Compound & Symmetry & Case & Functional & Remark & Volume per atom [Å³ per atom] & expt. \\
\hline
C1 Hf3 N2 & P2$_1$/m & +2% (001) biaxial strain & PET-OMAD-S (machine-learned potential) & - & 12.0 & - \\
B1 Fe1 Ni1 & Amm2 & +1.5% [001] uniaxial strain & PBE & - & 9.0 & - \\
C5 Ti8 & R$\bar{3}$m & +0.5% (0001) biaxial strain & GFN1-xTB (tight binding) & - & 11.9 & - \\
ordered Ba$_{0.5}$Ca$_{0.5}$FCl & P4mm & +1.6% [001] uniaxial strain & LDA & - & 18.8 & - \\
TiS2 & P42/nmc & - & GFN1-xTB (tight binding) & doubtful & 17.1 & TiS2 (C2/m): volume = 39.12 Å³/atom (diffraction) \\
alpha-cristobalite silicon(IV) oxide & P4$_1$2$_1$2 & - & rigid-ion Morse (force field) & - & 13.3 & volume = 14.35 Å³/atom (diffraction) \\
As1 Cl1 Ta1 & P$\bar{6}$m2 & ordering with P$\bar{6}$m2 symmetry, 0% of pairs unlike & PBE+D3(BJ) & - & 18.6 & - \\
ordered NiGe$_{0.5}$Si$_{0.5}$ & Pmc2$_1$ & +2.4% (001) biaxial strain & rev-vdW-DF2 & - & 13.3 & - \\
SnPt2S3Se3 & P3m1 & -0.75% uniaxial strain along [11-20] & PET-OMat-S+D3(BJ) (machine-learned potential) & doubtful: it relaxed to a cell whose proportions differ from the given one's by over 8% & 20.1 & - \\
HfMo5N6 & C2/m & - & PBE & - & 10.5 & - \\
Ba4GeSeTe4 & R3m & - & MACE-MPA-0 (machine-learned potential) & - & 39.3 & - \\
HfWO5 & Amm2 & - & SevenNet-0 (machine-learned potential) & - & 14.6 & - \\
Al1 Cu2 O4 Sc1 & C2/m & - & PBE & - & 11.7 & - \\
Pb1 S1 Se1 Sn1 & Amm2 & +0.8% [100] uniaxial strain & vdW-DF-C09 & - & 26.0 & - \\
InGaN2 & P3m1 & +0.5% biaxial strain in the (10-10) plane & PET-MAD-S 1.6 (machine-learned potential) & - & 13.5 & - \\
AuTlSe2 & I-4m2 & - & PBEsol & - & 24.4 & - \\